Calculated properties

We ran HISS on SnAu$_{5}$ (R32) and found that its average volume per atom is 18 Å³/atom. Experimentally, SnAu5 (R32) has a volume of 17.88 Å³/atom (diffraction).